Calculations on TaWC₂ (tantalum tungsten carbide) (P4/mmm) with LDA yield an average DOS within approximately ±0.2 eV of the Fermi level of 0.411 states/eV per atom and an avg. Fermi velocity v_F of 8.085 10⁵ m/s.

Calculations on Sr₂NbTiO₆ (strontium niobium titanium oxide) (P4/mmm) (sheared by +2.25% between the [110] and [001] axes) with r²SCAN yield an average DOS within approximately ±0.2 eV of the Fermi level of 0.203 states/eV per atom.

With revPBE, we obtain for GeSiW (I4mm) an average DOS within approximately ±0.2 eV of the Fermi level of 0.179 states/eV per atom and an avg. Fermi velocity v_F of 4.682 10⁵ m/s.

With revTPSS, we obtain for V₄N (vanadium nitride) (Pm3̄m) an average DOS within approximately ±0.2 eV of the Fermi level of 1.200 states/eV per atom.

Calculations on the Ga-Al compound GaAl₂ (I4/mmm) (external pressure of 2.5 GPa) with GGA-PBE yield an average DOS within approximately ±0.2 eV of the Fermi level of 0.395 states/eV per atom.

With GGA-PBE, we obtain for Cu₃Ge (copper germanide) (Pm3̄m) an average DOS within approximately ±0.2 eV of the Fermi level of 0.327 states/eV per atom, an avg. Fermi velocity v_F of 9.647 10⁵ m/s, a VRH shear modulus G of 40.24 GPa, a polycrystalline Young's modulus (Hill) of 108.9 GPa, a C11 of 164.9 GPa and a C12 of 103.3 GPa.

In the lab, GdN (Fm-3m) shows an ordered moment of 7 μB (film, 79.4 nm, for Gd, SQUID saturation magnetisation). With GGA-PBEsol, we obtain for NaCl-type GdN (-4.5% biaxial strain in (001), no Poisson relaxation) an average DOS within approximately ±0.2 eV of the Fermi level of 0.096 states/eV per atom, a spin polarization around the Fermi energy of 42.07 %, a largest on-site spin moment of 6.800 Bohr magnetons, a strain-induced change in total energy of 89.31 meV atom⁻¹ and a mean in-plane normal stress in the tension-positive convention of -23.80 GPa.

With LDA, we obtain for Ta₂C (tantalum carbide) (P3̄1m) an average DOS within approximately ±0.2 eV of the Fermi level of 0.375 states/eV per atom.

With LDA, we obtain for WHfTe₄ (tungsten hafnium telluride) (P3m1) (external pressure of 4 GPa) an average DOS within approximately ±0.2 eV of the Fermi level of 0.351 states/eV per atom.

Calculations on the Mn-Ni-Zn compound MnNi₂Zn (Pmmm) (sheared by +3% between the [010] and [100] axes) with r²SCAN+rVV10 yield an average DOS within approximately ±0.2 eV of the Fermi level of 0.358 states/eV per atom, an avg. Fermi velocity v_F of 5.809 10⁵ m/s, a spin polarization around the Fermi energy of -0.39 % and a largest on-site spin moment of 3.725 Bohr magnetons.

Calculations on Te (Pmma) with PBE+D3(BJ) (remark: doubtful) yield an average DOS within approximately ±0.2 eV of the Fermi level of 0.530 states/eV per atom, an avg. Fermi velocity v_F of 12.28 10⁵ m/s and an E − E(C2/m) of 0.99 meV atom⁻¹.

With GGA-PBEsol, we obtain for S₃TaTeZr (P3m1) (external pressure of 0.5 GPa) an average DOS within approximately ±0.2 eV of the Fermi level of 0.550 states/eV per atom.

With LDA, we obtain for LiPd₂Si (lithium palladium silicide) (Fm3̄m) an average DOS within approximately ±0.2 eV of the Fermi level of 0.423 states/eV per atom and an avg. Fermi velocity v_F of 7.585 10⁵ m/s.

Calculations on TaNb3VN5 (Cm) with GGA-PBEsol yield an average DOS within approximately ±0.2 eV of the Fermi level of 0.128 states/eV per atom.

Calculations on CPTiW (R3m) ((101̄0) plane strained biaxially by +3.6%) with GGA-PBE yield an average DOS within approximately ±0.2 eV of the Fermi level of 0.571 states/eV per atom and an avg. Fermi velocity v_F of 3.624 10⁵ m/s.

Calculations on TiTa2 (Fd-3m) (on the lattice of HfTa2) with GGA-PBEsol yield an average DOS within approximately ±0.2 eV of the Fermi level of 1.944 states/eV per atom, a spin polarization around the Fermi energy of -34.06 % and a largest on-site spin moment of 0.554 Bohr magnetons.